Calculated properties

- TaB (tantalum monoboride) (space group #225), no spin: DFT (r2SCAN) volume 12.0 Å³/atom; vs lab value: TaB (Cmcm): volume 11.21 Å³/atom (diffraction)
- Cd4GeTeS5 (space group Cc): hybrid DFT (HSE06) computed least direct gap 2.44 eV
- (110)-oriented ScNa4As surface (space group #129): DFT (r2SCAN) work function 2.89 eV
- V2MgK2O7 (space group #113): r2SCAN+U energy of formation -2.56 eV/atom
- (01-15)-oriented NbTlI3Br3 surface (space group #146): r2SCAN+rVV10 surface energy 0.15 J/m2
- VMgO2 (space group #123): r2SCAN+U bulk modulus 177 GPa
- Ag2Pt2Li (space group #194): DFT (r2SCAN) volume 15.3 Å³/atom
- GeSe (germanium(II) selenide) (space group #160): DFT (r2SCAN) energy of formation -0.17 eV/atom; vs lab value: GeSe (Pnma): formation enthalpy -50.3 kJ/mol (298.15 K, fluorine combustion calorimetry)
- VO(AsO4) (space group P4/n): r2SCAN+U volume 12.3 Å³/atom; vs lab value: VO(AsO4) (P21/c): volume 11.92 Å³/atom (298 K, diffraction)
- ZnGaO4B (space group #62): DFT (r2SCAN) net moment 0.00 μB/atom
- ZrSc6N7 (space group #148): DFT (r2SCAN) bulk modulus 221 GPa
- PtMgTeO6 (space group #102), temperature: 300: hybrid DFT (HSE06) lattice thermal conductivity along c at 300 K by the Boltzmann equation in HSE06 42.32 W/(m K)
- Sn15Pt16S17 (space group #146), temperature: 300: Boltzmann equation in r2SCAN mean lattice thermal conductivity in r2SCAN at 300 K 7.3 W/(m K), lattice thermal conductivity in its worst direction at 300 K by the Boltzmann equation in r2SCAN 7.09 W/(m K), ratio of the best direction's lattice thermal conductivity to the worst's at 300 K by the Boltzmann equation in r2SCAN 1.09, mean width of the phonons, as a share of their frequency, in r2SCAN at 300 K 0.4 %, share of the lattice thermal conductivity that is tunnelling between modes at 300 K by the Boltzmann equation in r2SCAN 3.04 %
- (010)-oriented La5Sr4C18 surface (space group #12): DFT (r2SCAN) work function 2.21 eV
- zinc-blende ZnS (space group #216), temperature: 300: hybrid DFT (HSE06) lattice thermal conductivity in its best direction at 300 K by the Boltzmann equation in HSE06 35.46 W/(m K), mean lattice thermal conductivity with one isotope of each element at 300 K by the Boltzmann equation in HSE06 39.56 W/(m K), share of the heat-carrying phonons' scattering that is by four-phonon collisions at 300 K by the Boltzmann equation in HSE06 17.5 %, free path beyond which half of the heat is carried at 300 K by the Boltzmann equation in HSE06 305.5 nm, lattice thermal conductivity along a at 300 K by the Boltzmann equation in HSE06 35.46 W/(m K), lattice thermal conductivity along b at 300 K by the Boltzmann equation in HSE06 35.46 W/(m K); vs lab value: thermal conductivity 0.27 W/(cm K) (cubic, 300 K)
- AgPd2MgCa3 (space group #63): DFT (r2SCAN) shear modulus 20 GPa, Young's modulus 53 GPa
- Ti20Ge9Sb3 (space group #6): Meep, on r2SCAN wire-grid extinction ratio at 365 nm 25.7 dB, wire-grid transmittance at 365 nm 66 %
- Hf5Te4 (space group #87): DFT (r2SCAN) root-mean-square Fermi velocity 3.35 10⁵ m/s, plasma frequency along a 2.68 eV, plasma frequency along b 2.68 eV, plasma frequency along c 2.71 eV
- (111)-oriented AgCu7 surface (space group #47): DFT (r2SCAN) surface energy 1.48 J/m2
- Ta3Sr2NaO9 (space group #165): DFT (r2SCAN) bulk modulus 173 GPa
- Sn2Ir2Mg (space group #164): DFT (r2SCAN) volume 18.8 Å³/atom
- (100)-oriented TaLiCs2O4 surface (space group #29): DFT (r2SCAN) (remark: perhaps lowered by a distortion) surface energy 0.28 J/m2
- NiBa3O4 (space group #148): r2SCAN+U energy of formation -2.40 eV/atom
- Cs4Cu2Cd5S8 (space group C2): DFT (r2SCAN) shear modulus 13 GPa, Young's modulus 33 GPa